When RbYCdN<sub>2</sub> (rubidium yttrium cadmium nitride) (P-4m2) is calculated with PET-MAD-S 1.6 (machine-learned potential), the shear modulus (Hill average) is 20.99 GPa, the Young's modulus (Hill average) is 53.90 GPa, the elastic constant C11 is 99.16 GPa, the elastic constant C12 is 51.39 GPa, the elastic constant C13 is 11.04 GPa and the elastic constant C33 is 58.16 GPa.
We ran MACE-MPA-0 (machine-learned potential) on MnSeO4 (Cmcm) (remark: not the ground state) and found that its shear modulus (Hill average) is 28.19 GPa, its Young's modulus (Hill average) is 72.90 GPa, its Poisson's ratio (Hill average) is 0.293, its longitudinal speed of sound in a polycrystal is 4.997 km/s, its transverse speed of sound in a polycrystal is 2.704 km/s and its elastic Debye temperature is 371.0 K.
When β-tungsten silicide is calculated with r2SCAN, the shear modulus (Hill average) is 166.0 GPa, the Young's modulus (Hill average) is 403.9 GPa, the elastic constant C11 is 465.9 GPa, the elastic constant C12 is 82.57 GPa, the elastic constant C13 is 149.4 GPa and the elastic constant C33 is 448.4 GPa. Experimentally, WSi2 (I4/mmm) has a shear modulus of 204 GPa and a Young's modulus of 467.9 GPa.
When Y<sub>2</sub>O<sub>3</sub> (yttrium(III) oxide) (P-4m2) is calculated with PBEsol, the shear modulus (Hill average) is 47.84 GPa, the Young's modulus (Hill average) is 126.3 GPa, the elastic constant C11 is 197.6 GPa, the elastic constant C12 is 109.3 GPa and the elastic constant C13 is 57.80 GPa. When Y2O3 (Ia-3) is measured, the shear modulus is 69.6 GPa (ceramic, 298 K, extrapolated to zero porosity) and the Young's modulus is 173 GPa.
When Ga4SbAs3 (P-43m) (on the lattice of In4SbAs3) is calculated with PET-OMat-S (machine-learned potential), the shear modulus (Hill average) is 25.04 GPa, the Young's modulus (Hill average) is 51.07 GPa, the elastic constant C11 is 46.13 GPa, the elastic constant C12 is 3.53 GPa, the elastic constant C44 is 27.89 GPa and the Poisson's ratio (Hill average) is 0.020.
When Pb<sub>3</sub>CdSeTe<sub>3</sub> (Amm2) is calculated with GFN1-xTB (tight binding), the shear modulus (Hill average) is 30.13 GPa, the Young's modulus (Hill average) is 79.58 GPa, the Poisson's ratio (Hill average) is 0.321, the longitudinal speed of sound in a polycrystal is 3.644 km/s, the transverse speed of sound in a polycrystal is 1.872 km/s and the elastic Debye temperature is 203.5 K.
When TaNbN<sub>2</sub> (tantalum niobium nitride) (Imm2) is calculated with PET-MAD-S 1.6+D3(BJ) (machine-learned potential), the shear modulus (Hill average) is 231.0 GPa, the Young's modulus (Hill average) is 551.1 GPa, the Poisson's ratio (Hill average) is 0.193, the longitudinal speed of sound in a polycrystal is 7.207 km/s, the transverse speed of sound in a polycrystal is 4.446 km/s and the elastic Debye temperature is 662.2 K.
When SiGe (P-6m2) is calculated with MACE-MPA-0 (machine-learned potential), the shear modulus (Hill average) is 47.86 GPa, the Young's modulus (Hill average) is 119.5 GPa, the elastic constant C11 is 146.7 GPa, the elastic constant C12 is 52.77 GPa, the elastic constant C13 is 34.75 GPa and the elastic constant C33 is 173.4 GPa.
When rock-salt indium(III) nitride (Fm-3m) is calculated with PET-OMat-S (machine-learned potential), the shear modulus (Hill average) is 90.38 GPa, the Young's modulus (Hill average) is 225.9 GPa, the elastic constant C11 is 232.4 GPa, the elastic constant C12 is 109.2 GPa, the elastic constant C44 is 116.9 GPa and the Poisson's ratio (Hill average) is 0.249.
We ran MACE-MPA-0 (machine-learned potential) on Pt<sub>5</sub>CoSi<sub>2</sub>Ge (Pm) and found that its shear modulus (Hill average) is 43.68 GPa, its Young's modulus (Hill average) is 121.6 GPa, its Poisson's ratio (Hill average) is 0.392, its longitudinal speed of sound in a polycrystal is 4.086 km/s, its transverse speed of sound in a polycrystal is 1.720 km/s and its elastic Debye temperature is 237.3 K.
When Ti<sub>2</sub>AlCu intermetallic (P4/mmm) is calculated with EAM (force field), the shear modulus (Hill average) is 27.79 GPa, the Young's modulus (Hill average) is 75.33 GPa, the elastic constant C11 is 126.3 GPa, the elastic constant C12 is 52.56 GPa, the elastic constant C13 is 81.96 GPa and the elastic constant C33 is 96.16 GPa.
We ran PBE on In<sub>4</sub>AsP<sub>3</sub> (P-43m) and found that its shear modulus (Hill average) is 29.70 GPa, its Young's modulus (Hill average) is 75.89 GPa, its elastic constant C11 is 83.20 GPa, its elastic constant C12 is 43.66 GPa and its elastic constant C44 is 39.02 GPa.
When PtFeNi<sub>6</sub> intermetallic (Fm-3m) is calculated with PET-OMat-S (machine-learned potential), the shear modulus (Hill average) is 93.37 GPa, the Young's modulus (Hill average) is 239.8 GPa, the elastic constant C11 is 262.4 GPa, the elastic constant C12 is 146.1 GPa and the elastic constant C44 is 128.2 GPa.
When CdS (cadmium(II) sulfide) (F-43m) (lattice fixed to that of CdSe) is calculated with PBE+D3(BJ), the shear modulus (Hill average) is 18.11 GPa, the Young's modulus (Hill average) is 45.36 GPa, the elastic constant C11 is 45.58 GPa, the elastic constant C12 is 23.02 GPa and the elastic constant C44 is 24.87 GPa. Experimentally, unstrained CdS (P63mc) has a Young's modulus of 45 GPa. Experimentally, unstrained CdS (hexagonal, P63mc) has a shear modulus of 15 GPa (polycrystal, 293 K).
We ran Stillinger-Weber (force field) on Cd3HgSe4 (P-43m) and found that its shear modulus (Hill average) is 27.80 GPa, its Young's modulus (Hill average) is 71.01 GPa, its elastic constant C11 is 82.73 GPa, its elastic constant C12 is 38.21 GPa, its elastic constant C44 is 32.26 GPa and its Poisson's ratio (Hill average) is 0.277.
We ran r2SCAN on In<sub>4</sub>PAs<sub>3</sub> (Amm2) and found that its shear modulus (Hill average) is 30.15 GPa, its Young's modulus (Hill average) is 77.52 GPa, its Poisson's ratio (Hill average) is 0.286, its Vickers hardness (empirical estimate) is 4.553 GPa and its longitudinal speed of sound in a polycrystal is 4.336 km/s.
When W2MoO9 (Cmmm) is calculated with PET-OMat-S (machine-learned potential), the shear modulus (Hill average) is 107.2 GPa and the Young's modulus (Hill average) is 264.2 GPa.
When r-boron nitride (R3m) is calculated with LDA, the shear modulus (Hill average) is 98.79 GPa, the Young's modulus (Hill average) is 241.1 GPa, the elastic constant C11 is 925.3 GPa, the elastic constant C12 is 220.0 GPa and the elastic constant C13 is 0.83 GPa. In experiments on BN (cubic, F-43m), the shear modulus is 409 GPa (isotropic average). In experiments on BN (hexagonal, P63/mmc), the Young's modulus is 85.91 GPa (ceramic, 296 K, hot-pressed, anisotropic, parallel direction).
We ran MACE-MPA-0 (machine-learned potential) on Si<sub>3</sub>N<sub>2</sub>P<sub>2</sub> (Pm) and found that its shear modulus (Hill average) is 24.08 GPa and its Young's modulus (Hill average) is 63.97 GPa.
When Zn<sub>3</sub>CdTe<sub>4</sub> (zinc cadmium telluride) (P-43m) is calculated with Stillinger-Weber (force field), the shear modulus (Hill average) is 21.64 GPa, the Young's modulus (Hill average) is 57.21 GPa, the elastic constant C11 is 76.50 GPa, the elastic constant C12 is 42.07 GPa, the elastic constant C44 is 25.21 GPa and the Poisson's ratio (Hill average) is 0.322.
When Nb<sub>3</sub>WC<sub>2</sub> (niobium tungsten carbide) (Cm) is calculated with PET-OMat-S (machine-learned potential), the shear modulus (Hill average) is 100.9 GPa, the Young's modulus (Hill average) is 264.1 GPa, the Poisson's ratio (Hill average) is 0.308, the longitudinal speed of sound in a polycrystal is 6.121 km/s, the transverse speed of sound in a polycrystal is 3.222 km/s and the elastic Debye temperature is 446.6 K.
When Zr<sub>2</sub>SSe<sub>3</sub> (P3m1) is calculated with MACE-MPA-0+D3(BJ) (machine-learned potential), the shear modulus (Hill average) is 22.65 GPa, the Young's modulus (Hill average) is 55.71 GPa, the elastic constant C11 is 116.0 GPa, the elastic constant C12 is 18.79 GPa, the elastic constant C13 is 7.57 GPa and the elastic constant C33 is 44.78 GPa.
We ran r²SCAN+rVV10 on Ba<sub>2</sub>AlTaO<sub>6</sub> (barium aluminum tantalate) (Fm-3m) and found that its shear modulus (Hill average) is 109.9 GPa, its Young's modulus (Hill average) is 274.8 GPa, its Poisson's ratio (Hill average) is 0.250, its longitudinal speed of sound in a polycrystal is 6.568 km/s and its transverse speed of sound in a polycrystal is 3.791 km/s.
We ran PET-OMAD-S (machine-learned potential) on Ga5PSb4 (R3m) and found that its shear modulus (Hill average) is 27.54 GPa, its Young's modulus (Hill average) is 70.26 GPa, its elastic constant C11 is 93.18 GPa, its elastic constant C12 is 33.31 GPa, its elastic constant C13 is 28.08 GPa and its elastic constant C33 is 104.3 GPa.